DFT results

We ran r2SCAN+U on NaYPuCl6 in P-31c and found that its mean Bader basin volume (Na) is 9.1 Å³, its mean Bader basin volume (Y) is 14.1 Å³, its mean Bader basin volume (Pu) is 25.0 Å³ and its mean Bader basin volume (Cl) is 34.6 Å³.

We ran r2SCAN meta-GGA on Ce1 Cl1 F4 Na1 in No. 12 and found that its field gradient Vzz (Cl) is 3.76 ×10²¹ V/m², its field gradient's asymmetry (Cl) is 0.85, its quadrupole coupling size (Cl) is 7.42 MHz and its highest NQR line (Cl) is 4.13 MHz.

When Pd4Cu3 in R-3m is calculated with r2SCAN meta-GGA, the mean Bader basin volume (Pd) is 15.3 Å³ and the mean Bader basin volume (Cu) is 11.5 Å³.

When Au1 Cu2 Pd9 in No. 123 is calculated with r2SCAN meta-GGA, the hydrostatic bulk modulus is 177 GPa.

We ran r2SCAN meta-GGA on VMnAs in Pnma and found that its computed band gap is 0.00 eV.

When Ba1 F12 Ta2 in No. 1 is calculated with r2SCAN meta-GGA, the nearest neighbours (Ta–F) is 1.86 Å and the nearest neighbours (Ba–F) is 2.67 Å.

When Li1 Mn1 O4 Pb1 in No. 74 is calculated with HSE06 hybrid DFT, the computed least direct gap is 2.04 eV and the computed band gap with spin-orbit coupling is 1.95 eV.

When Cl2 F2 K2 Zn1 in No. 139 is calculated with r2SCAN meta-GGA, the computed least direct gap is 5.19 eV.

When C15H16BrNO4 in P21 is calculated with r2SCAN+rVV10, the distance to the next valence band is 0.00 eV.

We ran r2SCAN meta-GGA on As2 Ru3 Sc3 Si1 in No. 189 and found that its quadrupole coupling size (As) is 70.0 MHz and its highest NQR line (As) is 35.0 MHz.

We ran r2SCAN+U on F6 K1 Mo1 Sn1 in No. 143 and found that its volume is 15.5 Å³/atom.

When As2 Ce1 Cs2 O8 in No. 141 is calculated with r2SCAN meta-GGA, the computed band gap is 1.76 eV.

We ran r2SCAN meta-GGA on Hf6C3O2N in C2/m and found that its field gradient Vzz (O) is -0.92 ×10²¹ V/m², its field gradient's asymmetry (O) is 0.28, its quadrupole coupling size (O) is 0.570 MHz, its highest NQR line (O) is 0.169 MHz, its field gradient Vzz (N) is -0.84 ×10²¹ V/m² and its field gradient's asymmetry (N) is 0.25.

We ran r2SCAN meta-GGA on Ag1 Cu5 in No. 47 and found that its unscreened plasma energy of free electrons is 8.62 eV, its least unscreened plasma energy over polarisations is 8.43 eV, its plasmonic quality −ε1/ε2 at 633 nm is 1.4, its sunlight absorbed by an opaque piece is 19 %, its daylight through a 10 nm film is 42 % and its width of hyperbolic range is 0.00 eV.

We ran r2SCAN+rVV10 shifted to the HSE06 gap on Ag1 As1 Br4 in No. 15 and found that its refractive index at long wavelengths is 2.46, its electronic permittivity is 6.08, its refractive index at 589 nm is 2.72, its birefringence at long wavelengths is 0.467, its birefringence at 589 nm is 0.759 and its Abbe number is 6.1.

We ran r2SCAN meta-GGA on Sr2Ca2Au in C2/m (remark: elastically unstable) and found that its elastic constant (C11) is 26.1 GPa, its elastic constant (C12) is 10.0 GPa, its elastic constant (C13) is 11.7 GPa, its elastic constant (C22) is 36.2 GPa, its elastic constant (C23) is 11.5 GPa and its elastic constant (C33) is 31.3 GPa.

We ran r2SCAN meta-GGA on CaFe2O4 in Cmcm and found that its mean spins with what they induce (Fe) is 4.77 μB.

We ran r2SCAN meta-GGA on Rh4Ir3Cu in C2/m and found that its states at the Fermi level per eV per atom of its element (Rh 4d) is 0.75, its states at the Fermi level per eV per atom of its element (Ir 5d) is 0.79 and its states at the Fermi level per eV per atom of its element (Cu 3d) is 0.28.

We ran r2SCAN+U+rVV10 shifted to the HSE06 gap on Cl4 Co1 Cs2 in No. 62 and found that its refractive index at 589 nm (along a) is 1.69, its refractive index at 589 nm (along b) is 1.68 and its refractive index at 589 nm (along c) is 1.68. Experiment gives it a refractive index of 1.585 (powder, at 589 nm, middle principal value, grain immersion in white light) and a refractive index of 1.575 (least principal value).

We ran r2SCAN+rVV10 on C15H11N3O3 in No. 9 and found that its elastic constant (C11) is 41.5 GPa, its elastic constant (C12) is 3.3 GPa, its elastic constant (C13) is 16.7 GPa, its elastic constant (C22) is 27.7 GPa, its elastic constant (C23) is 12.1 GPa and its elastic constant (C33) is 17.9 GPa.

When Br4 Cs2 Zn1 in No. 11 is calculated with r2SCAN+rVV10 shifted to the HSE06 gap, the refractive index at long wavelengths is 1.74, the electronic permittivity is 3.02, the refractive index at 589 nm is 1.77, the birefringence at long wavelengths is 0.007, the birefringence at 589 nm is 0.007 and the Abbe number is 35.

We ran r2SCAN+rVV10 on Br1 Cl2 La1 in No. 11 and found that its electron density of states mass is 30 m_e, its effective density of conduction states at 300 K is 4e+21 per cm³, its distance to the next conduction band is 0.00 eV, its hole mass is 2.3 m_e, its hole density of states mass is 2.9 m_e and its effective density of valence states at 300 K is 1.2e+20 per cm³.

When Cu1 Ir1 Mg1 Sc1 in No. 216 is calculated with r2SCAN meta-GGA, the unscreened plasma energy of free electrons is 5.50 eV, the lowest plasmon is 13.24 eV, the plasmonic quality −ε1/ε2 at 633 nm is 0.82, the sunlight absorbed by an opaque piece is 36 %, the daylight through a 10 nm film is 40 % and the mean interband ε2 from 800 to 2500 nm is 34.

We ran r2SCAN+U on Bi17 O33 W3 in No. 1 and found that its electrons per atom (filled shells, O 2p) is 5.0 and its band centre from the valence band top (filled shells, O 2p) is -4.11 eV.

When ZrTa2Mn3 in P4/mmm is calculated with r2SCAN meta-GGA, the mean interband ε2 from 800 to 2500 nm is 19.

When Np1 Rb1 Se2 in No. 166 is calculated with r2SCAN+rVV10, the hole mass (in the ab plane) is 0.86 m_e and the hole mass (along c) is 2.7 m_e.

When Au1 Sb1 Y1 in No. 156 is calculated with r2SCAN+rVV10, the mean interband ε2 from 800 to 2500 nm is 9.9.

When Cs2 Np1 S4 U1 in No. 10 is calculated with r2SCAN+rVV10, the states at the Fermi level per eV per atom of its element (U 6d) is 0.33, the states at the Fermi level per eV per atom of its element (U 5f) is 0.32, the states at the Fermi level per eV per atom of its element (Np 6d) is 0.24, the states at the Fermi level per eV per atom of its element (Np 5f) is 0.047 and the states at the Fermi level per eV per atom of its element (S 3p) is 0.031.

When C3 Hf8 In2 N3 in No. 164 is calculated with r2SCAN meta-GGA, the states at Fermi level with spin-orbit coupling is 0.21 per eV per atom.

When Au1 Cl6 Cu1 Tl2 in No. 139 is calculated with r2SCAN shifted to the HSE06 gap+SOC, the onset of direct absorption at 10 per μm is 0.64 eV and the efficiency of an ideal solar cell 0.5 μm thick by direct absorption is 13.8 %.

When H1 Ir1 S1 Se1 in No. 156 is calculated with r2SCAN+rVV10 shifted to the HSE06 gap, the refractive index at long wavelengths is 2.96, the electronic permittivity is 8.79, the refractive index at 589 nm is 3.30, the birefringence at long wavelengths is 0.447, the birefringence at 589 nm is 0.541 and the onset of direct absorption at 1 per μm is 2.62 eV.

When Ba1 C2 F2 O6 Pb2 in No. 166 is calculated with GW (G0W0@r2SCAN), the computed least direct gap is 6.52 eV, the quasiparticle weight at valence top is 0.80, the quasiparticle weight at conduction bottom is 0.84, the computed band gap with spin-orbit coupling is 6.08 eV and the computed least direct gap with spin-orbit coupling is 6.12 eV.